First-principles data

tetragonal TaNbAg [P4/nmm, tetragonal] by PBEsol+DMFT → largest paramagnetic-state d-shell local moment at long times 0.000 μB, largest instantaneous d-shell moment m_inst 1.718 μB, quasiparticle mass enhancement factor m*/mb 1.031
rock-salt AlN by r²SCANh → theoretical lowest direct band-gap energy E_dir 7.382 eV [experiment: AlN (F-43m): smallest direct gap = 5.93 eV (film, spectroscopic ellipsometry)]
monoclinic AuSbTe [C2/c, monoclinic] by r2SCAN → enthalpy of formation -0.13 eV per atom
rhombohedral LaYBi₂ [R3̄m, rhombohedral], (101̄0) plane strained biaxially by +1%, remaining dimensions unchanged by mBEEF → near-Fermi-level density of states (DOS, window half-width ≈ 0.2 eV) 0.120 states/eV per atom